LiNbCoAl (space group F-43m)
functional: PET-OMat-S (machine-learned potential)
volume: 13.3 Å³ per atom

monoclinic SnGeBi₄Te₈ (space group Cm), -1.5% strain applied along the [010] axis
functional: vdW-DF-C09
volume: 32.5 Å³ per atom

cubic PdPt₃Sn₈ (space group Pm3̄m)
functional: SevenNet-l3i5 (machine-learned potential)
volume: 23.5 Å³ per atom

orthorhombic Al₄N₂AsSb (space group Pmm2), +1% (100) biaxial strain
functional: DFT-PBEsol
remark: doubtful: the k-mesh, or the interpolation on it, may be too coarse
volume: 16.5 Å³ per atom

cubic Na₃ScF₆ (space group Fm3̄m)
functional: DFT-HSE06
volume: 14.6 Å³ per atom
experiment: Na3ScF6 (P21/c): volume = 13.20 Å³/atom (diffraction)

rhombohedral In₆AlP₂Sb₅ (space group R3m)
functional: PET-MAD-S 1.6 (machine-learned potential)
volume: 31.3 Å³ per atom

monoclinic C₄HN₅ (space group P2₁/c)
functional: r²SCAN+D3(BJ)
volume: 12.2 Å³ per atom
experiment: volume = 12.72 Å³/atom (200 K, diffraction)

CaBeNH (space group P3m1)
functional: SevenNet-0 (machine-learned potential)
volume: 10.3 Å³ per atom

triclinic Cu₃AgNb₄O₁₂ (space group P1), at p = 2.5 GPa
functional: DFT-r2SCAN
volume: 11.2 Å³ per atom

BaTiAs2O8 (space group P-3), +4.5% biaxial strain in the (0001) plane
functional: DFT-r2SCAN
volume: 15.2 Å³ per atom

tetragonal PICl₆ (space group P4̄2₁m), at p = 4 GPa
functional: rev-vdW-DF2
volume: 24.6 Å³ per atom

rhombohedral AgNi₂IO₆ (space group R3), -1% (0001) biaxial strain
functional: HISS
remark: not the ground state
volume: 11.3 Å³ per atom